DFT results

CdLi2O4Pb (I-42m, No. 121) by WC -> calculated minimum direct band gap 0.852 eV
HgZn3S2Se2 (Pm), +3% uniaxial strain along [100] by AM05 -> calculated minimum direct band gap 0.580 eV
PdF4 (Fdd2) by optB88-vdW -> calculated minimum direct band gap 0.872 eV
SrPbSeO6 (P312) by DFT-HSE06 -> calculated minimum direct band gap 3.196 eV
AsClTe (P63mc, No. 186), at the lattice parameters of AsSeCl by LC-ωPBE -> calculated minimum direct band gap 5.791 eV
BeGaAlSe4 (I-4), -1.6% biaxial strain in the (001) plane by DFT-HSE06 -> calculated minimum direct band gap 2.910 eV, strain energy 3.042 meV per atom, average in-plane normal stress (+ tensile, − compressive) -1.386 GPa
BaCl3S3Sr2Tl3 (Cm, No. 8), -1% (001) biaxial strain by M06-2X -> calculated minimum direct band gap 5.465 eV
CuKLi4O2Se (P4/mmm, No. 123) by PBEsol+U -> calculated minimum direct band gap 1.702 eV
YAgSn2S4 (P2/m), +1% uniaxial strain along [001] by DD-r2SCANH -> calculated minimum direct band gap 1.466 eV
ordered Sc0.4Ga0.2Al0.4N (I-4m2, No. 119) by DFT-HSE06 -> calculated minimum direct band gap 3.769 eV
HgKPSr (F-43m, No. 216) by HLE16 -> calculated minimum direct band gap 1.637 eV
Sr2Au2MgO2Se2 (I4/mmm) by DFT-HSE06 -> calculated minimum direct band gap 1.016 eV
wurtzite aluminum antimonide by DFT-HSE06 -> calculated minimum direct band gap 1.612 eV; vs observed: AlSb (F-43m): smallest direct gap = 2.22 eV
AlB6N4P3 (R3m, No. 160), +1.5% (0001) biaxial strain by DFT-HSE06 -> calculated minimum direct band gap 1.938 eV, strain energy 6.703 meV per atom, average in-plane normal stress (+ tensile, − compressive) 7.722 GPa
beta-cristobalite SiO2 (I-42d), +4.5% biaxial strain in the (100) plane, other dimensions held by DFT-r2SCAN -> calculated minimum direct band gap 6.000 eV; vs observed: unstrained SiO2 (P42/mnm): optical gap = 8.75 eV (single crystal, 290 K, optical absorption threshold)
1T-hafnium disulfide (P-3m1, No. 164), shear strain of +1.2% between the [1-100] and [11-20] directions by DD-RSH-CAM -> calculated minimum direct band gap 2.806 eV
Al2BiInP2 (Cm, No. 8) by TPSSh -> calculated minimum direct band gap 1.166 eV
tetragonal silver indium sulfide by TPSSh -> calculated minimum direct band gap 1.211 eV; vs observed: band gap = 1.87 eV (tetragonal chalcopyrite)
ordered MgSe0.5Te0.5 (R-3m, No. 166) by DFT-HSE06 -> calculated minimum direct band gap 2.103 eV
lithium peroxide (LiO) (P-62m, No. 189), uniaxial [1-100] strain of +1% by PBEsol0 -> calculated minimum direct band gap 5.775 eV; vs observed: unstrained LiO (P63/mmc): optical gap = 3.0 eV (powder, 295 K, UV/Vis diffuse reflectance)
H4Lu2S2Sr (I4/mmm, No. 139), +1% strain along [100], no Poisson relaxation by r2SCAN0 -> calculated minimum direct band gap 3.648 eV
F6KLaSn (P3, No. 143) by EV93 -> calculated minimum direct band gap 4.031 eV
half-Heusler GeIrTa, +2% (110) biaxial strain by HISS -> calculated minimum direct band gap 2.572 eV
Cu2GaO4Sc (P-3m1, No. 164), biaxially strained by +2.25% in the (0001) plane, cell otherwise fixed by DFT-HSE06 -> calculated minimum direct band gap 3.301 eV
C2I4S2 (P21/c, No. 14) by ωB97X -> calculated minimum direct band gap 7.092 eV
Ba2ScTaO6 (I4/m), on the lattice of Sr2ScTaO6 by BEEF-vdW -> calculated minimum direct band gap 3.235 eV; vs observed: unstrained Ba2ScTaO6 (Fm-3m): band gap = 4.66 eV (powder, diffuse reflectance)
SiGe9 (I-4m2), +0.8% uniaxial strain along [110] by EV93 -> calculated minimum direct band gap 0.641 eV
CaLiP (P63/mmc, No. 194) by TPSS -> calculated minimum direct band gap 1.617 eV
AlCdGaSSe3 (P1, No. 1), -2% (001) biaxial strain by HSE12 -> calculated minimum direct band gap 3.357 eV, strain energy 3.020 meV per atom, average in-plane normal stress (+ tensile, − compressive) -0.986 GPa
wurtz-stannite copper zinc silicon sulfide, +1.5% (001) biaxial strain by r2SCAN+rVV10 -> calculated minimum direct band gap 1.644 eV; vs observed: unstrained Cu2ZnSiS4 (wurtz-stannite, Pmn21): smallest direct gap = 3.32 eV (300 K)
Zn2TiO4 (Fd-3m), on the lattice of Zn2HfO4 by DFT-PBEsol -> calculated minimum direct band gap 3.045 eV; vs observed: unstrained Zn2TiO4 (cubic inverse spinel, Fd-3m): optical gap = 3.44 eV (direct Tauc plot, phase assigned within multiphase powder, diffuse reflectance Tauc plot)
CdKO2Rb (I4mm, No. 107) by B3PW91 -> calculated minimum direct band gap 3.409 eV